Computed values

At the GW (G0W0@r²SCAN) level, ordered Ba$_{1.5}$Ca$_{0.5}$GeO$_4$ (P$\bar{3}$m1, no. 164) shows a theoretical largest energy gap near the Fermi level of 6.452 eV and a theoretical electronic gap between occupied and empty levels of 6.452 eV. According to DFT-HSE06, iron substituting for zinc in zinc nitride ZnN$_6$ (C2, no. 5) (1 of 4 replaced) (remark: doubtful) has a theoretical largest energy gap near the Fermi level of 3.602 eV. At the DFT-PBEsol level, KB$_3$S$_5$ (P1, no. 1) shows a theoretical largest energy gap near the Fermi level of 2.463 eV and a theoretical electronic gap between occupied and empty levels of 2.463 eV. At the RS-DDH level, tin substituting for lead in potassium lead oxide K$_2$Pb$_2$O$_3$ (I2$_1$3, no. 199) (1 of 8 replaced) shows a theoretical largest energy gap near the Fermi level of 2.682 eV and a theoretical electronic gap between occupied and empty levels of 2.682 eV. According to DFT-HSE06, ordered Cd$_{0.75}$Zn$_{0.25}$Te (Pm, no. 6) has a theoretical largest energy gap near the Fermi level of 1.600 eV and a theoretical electronic gap between occupied and empty levels of 1.600 eV. At the DFT-HSE06 level, Ti substituting for In in YInO3 (Pnma) (1 in 8) shows a theoretical largest energy gap near the Fermi level of 2.786 eV, a theoretical electronic gap between occupied and empty levels of 1.766 eV, a net μ$_{spin}$ per cell of 1 Bohr magnetons and a maximum local spin moment of 0.744 Bohr magnetons. When undoped YInO3 (P63cm) is measured, the band gap is 3.8 eV (powder, diffuse reflectance edge). According to ωB97X, Ba$_3$Sr$_3$As$_4$P$_2$ (P$\bar{6}$2m, no. 189) has a theoretical largest energy gap near the Fermi level of 5.308 eV and a theoretical electronic gap between occupied and empty levels of 5.308 eV. At the DFT-HSE06 level, LiMnBO3 (P-6) (remark: not the ground state) shows a theoretical largest energy gap near the Fermi level of 3.874 eV, a theoretical electronic gap between occupied and empty levels of 3.874 eV and a maximum local spin moment of 4.347 Bohr magnetons. At the r²SCANh level, sodium substituting for tungsten in scheelite-type BaWO$_4$ (1 of 8 replaced) shows a theoretical largest energy gap near the Fermi level of 2.240 eV, a theoretical electronic gap between occupied and empty levels of 0.000 eV, a net μ$_{spin}$ per cell of 5 Bohr magnetons and a maximum local spin moment of 0.894 Bohr magnetons. At the DFT-HSE06 level, the yttrium osmium bromide Y$_4$OsBr$_4$ (C2/c, no. 15) shows a theoretical largest energy gap near the Fermi level of 1.367 eV and a theoretical electronic gap between occupied and empty levels of 1.367 eV. At the DFT-HSE06 level, neutral interstitial cadmium in ordered Mg$_{0.5}$Cd$_{0.5}$S$_{0.5}$Se$_{0.5}$ (Cm, no. 8) (periodic cell with 36 atoms) shows a theoretical largest energy gap near the Fermi level of 1.546 eV and a theoretical electronic gap between occupied and empty levels of 1.181 eV. At the B3PW91 level, Ge substituting for Sn (site 3 of 3) in PbSnS2 (P1) (1 in 6) (remark: doubtful) shows a theoretical largest energy gap near the Fermi level of 0.607 eV and a theoretical electronic gap between occupied and empty levels of 0.607 eV. As measured, undoped PbSnS2 (Pnma) has an optical gap of 1.05 eV. According to DFT-HSE06, magnesium substituting for sodium in CsNaPH (P3m1, no. 156) (1 of 9 replaced) has a theoretical largest energy gap near the Fermi level of 0.967 eV, a theoretical electronic gap between occupied and empty levels of 0.146 eV and a net μ$_{spin}$ per cell of 1 Bohr magnetons. According to DFT-HSE06, sulfur substituting for bromine in francium lanthanum silver bromide Fr$_2$LaAgBr$_6$ (Fm$\bar{3}$m, no. 225) (1 of 18 replaced) (remark: doubtful: a hybrid seldom loses a moment, so this one has probably kept a false state from its start) has a theoretical largest energy gap near the Fermi level of 4.010 eV, a theoretical electronic gap between occupied and empty levels of 0.000 eV, a net μ$_{spin}$ per cell of 0.000 Bohr magnetons and a maximum local spin moment of 0.000 Bohr magnetons. At the rVV10 level, Ga substituting for Si (site 1 of 7) in GeSi5 (Pmm2) (1 in 40) shows a theoretical largest energy gap near the Fermi level of 0.435 eV and a theoretical electronic gap between occupied and empty levels of 0.000 eV. At the GAM level, Sb substituting for Ca in a sheet of CaFAt (1 in 8) shows a theoretical largest energy gap near the Fermi level of 0.396 eV and a theoretical electronic gap between occupied and empty levels of 0.396 eV. At the HISS level, cadmium substituting for magnesium in γ-Mg$_2$GeO$_4$ (1 of 16 replaced) shows a theoretical largest energy gap near the Fermi level of 5.972 eV and a theoretical electronic gap between occupied and empty levels of 5.972 eV. In the lab, Mg2GeO4 (spinel, Fd-3m) shows an optical gap of 5.1 eV (film, spectroscopic ellipsometry). According to DFT-r2SCAN, chlorine substituting for sulfur (site 1 of 2) in ordered AgAlS$_{1.5}$Te$_{0.5}$ (C2, no. 5) (1 of 12 replaced) has a theoretical largest energy gap near the Fermi level of 1.742 eV and a theoretical electronic gap between occupied and empty levels of 0.000 eV. According to DFT-r2SCAN, ordered Rb$_{1.5}$K$_{0.5}$NaBi (P3m1, no. 156) has a theoretical largest energy gap near the Fermi level of 0.310 eV and a theoretical electronic gap between occupied and empty levels of 0.310 eV. According to DFT-PBEsol, W substituting for V in tetragonal LaVO4 (I41/amd) (1 in 6) has a theoretical largest energy gap near the Fermi level of 3.124 eV and a theoretical electronic gap between occupied and empty levels of 0.000 eV. As measured, LaVO4 (P21/c) has an optical gap of 3.4 eV (roughly, from a Tauc plot that assumes an indirect gap, at room temperature, by diffuse reflectance, on a polycrystal). According to DFT-r2SCAN, Ga8P5As3 (P1) has a theoretical largest energy gap near the Fermi level of 1.637 eV and a theoretical electronic gap between occupied and empty levels of 1.637 eV. According to DFT-HSE06, chlorine substituting for oxygen in Zn$_2$OS (I$\bar{4}$2d, no. 122) (1 of 10 replaced) has a theoretical largest energy gap near the Fermi level of 2.424 eV and a theoretical electronic gap between occupied and empty levels of 0.000 eV. Experimentally, ZnO0.5S0.5 (alloy) has a band gap of 2.6 eV (film). At the r²SCAN+SOC level, a neutral Al-on-Ga antisite (site 2 of 3) in InGa3AlP5 (P1) (40-atom cell) shows a theoretical largest energy gap near the Fermi level of 1.724 eV and a theoretical electronic gap between occupied and empty levels of 1.724 eV. According to DFT (LDA), selenium substituting for gallium in chalcopyrite CuGaS$_2$ (10% Se substitution) has a theoretical largest energy gap near the Fermi level of 0.902 eV and a theoretical electronic gap between occupied and empty levels of 0.085 eV. In experiments on undoped CuGaS2 (I-42d), the band gap is 2.49 eV. According to DFT (LDA), a neutral aluminum-site vacancy in ordered In$_{0.5}$Al$_{0.5}$S (Pnma, no. 62) (periodic cell with 32 atoms) has a theoretical largest energy gap near the Fermi level of 0.257 eV and a theoretical electronic gap between occupied and empty levels of 0.000 eV. According to HISS, BeZn17Te18 (R3m) has a theoretical largest energy gap near the Fermi level of 2.670 eV and a theoretical electronic gap between occupied and empty levels of 2.670 eV. At the DFT-HSE06 level, a neutral Cd-on-Zn antisite in CdZn2STe2 (I-4m2) (30-atom cell) shows a theoretical largest energy gap near the Fermi level of 1.683 eV and a theoretical electronic gap between occupied and empty levels of 1.683 eV. According to DFT-PBEsol, mercury substituting for aluminum (site 1 of 3) in Al$_7$NAs$_6$ (R3, no. 146) (1 of 21 replaced) has a theoretical largest energy gap near the Fermi level of 1.130 eV and a theoretical electronic gap between occupied and empty levels of 0.000 eV. According to DFT-HSE06, a neutral titanium-site vacancy (site 1 of 2) in ZrTi$_2$GeO$_8$ (Cmm2, no. 35) (periodic cell with 48 atoms) has a theoretical largest energy gap near the Fermi level of 1.757 eV, a theoretical electronic gap between occupied and empty levels of 0.280 eV, a net μ$_{spin}$ per cell of 2 Bohr magnetons and a maximum local spin moment of 0.773 Bohr magnetons. According to B1WC, a neutral N-on-Cl antisite in BaN3Cl (P21/m) (30-atom cell) has a theoretical largest energy gap near the Fermi level of 2.570 eV, a theoretical electronic gap between occupied and empty levels of 2.570 eV, a net μ$_{spin}$ per cell of 2 Bohr magnetons and a maximum local spin moment of 1.186 Bohr magnetons. According to HSE03, calcite-type FeBO$_3$ has a theoretical largest energy gap near the Fermi level of 3.239 eV, a theoretical electronic gap between occupied and empty levels of 3.239 eV and a maximum local spin moment of 4.241 Bohr magnetons. In experiments on FeBO3 (R-3c), the ordered moment is 4.7 μB (for Fe, 77 K). According to DFT-HSE06, neutral lithium at an interstitial site in Sr$_2$SiS$_4$ (Ama2, no. 40) (periodic cell with 28 atoms) has a theoretical largest energy gap near the Fermi level of 3.347 eV, a theoretical electronic gap between occupied and empty levels of 0.540 eV, a net μ$_{spin}$ per cell of 1 Bohr magnetons and a maximum local spin moment of 0.085 Bohr magnetons. In the lab, Sr2SiS4 (P21/m) shows an optical gap of 4.35 eV (roughly, the onset of absorption, at an unstated temperature, by diffuse reflectance, on a powder).